{"formula": "Ba2FeTaO6", "sg": "Fm-3m", "case": "P4/mmm order with 100% unlike pairs", "xc": "DFT-PBEsol", "remark": "not the ground state", "V/N [Å^3/atom]": 13.3}
{"formula": "tetragonal Tl2MgCl2I2", "sg": "I4/mmm", "case": "pressure: 1.5 GPa", "xc": "DFT-r2SCAN", "elastic modulus C33 [GPa]": 54.40, "elastic modulus C44 [GPa]": 7.38, "Poisson's ratio (Voigt–Reuss–Hill average)": 0.316, "polycrystalline longitudinal elastic wave velocity vl [km s⁻¹]": 2.903, "transverse acoustic velocity vT in polycrystalline form [km s⁻¹]": 1.506, "Debye temperature from elastic wave velocities [K]": 161.2}
{"formula": "tetragonal Mo2Au", "sg": "I4/mmm", "case": "lattice fixed to that of Ta2Au", "xc": "DFT-PBEsol", "D(E) averaged from about 0.2 eV below to about 0.2 eV above EF [states/eV per atom]": 1.033, "avg. Fermi velocity vF [10⁵ m/s]": 3.881}
{"formula": "UIrGa5", "sg": "P4/mmm", "xc": "DFT (LDA)", "V/N [Å^3/atom]": 17.0, "experiment": "volume 17.96 Å³/atom (diffraction)"}
{"formula": "Pd6Si", "sg": "P4/mmm", "case": "at 4 GPa", "xc": "M06-SX", "computed Eg [eV]": 0.00}
{"formula": "hexagonal Zr2NiSbP", "sg": "P6_3/mmc", "case": "(0001) biaxial strain, ε∥ = +3.6%, ε⊥ = 0", "xc": "DFT-PBEsol", "D(E) averaged from about 0.2 eV below to about 0.2 eV above EF [states/eV per atom]": 0.575, "E_strain [meV/atom]": 42.87, "avg. in-plane stress (+ = tension) [GPa]": 9.901}
{"formula": "tetragonal HgSe", "sg": "I4/mmm", "xc": "DFT-r2SCAN", "remark": "doubtful: it relaxed to a cell whose proportions differ from the given one's by over 8%", "computed Eg [eV]": 0.00, "experiment": "HgSe (F-43m): band gap 0.0 eV (zero-gap material)"}
{"formula": "FePtPdNi", "sg": "Pmm2", "xc": "DFT-PBEsol", "V/N [Å^3/atom]": 13.1}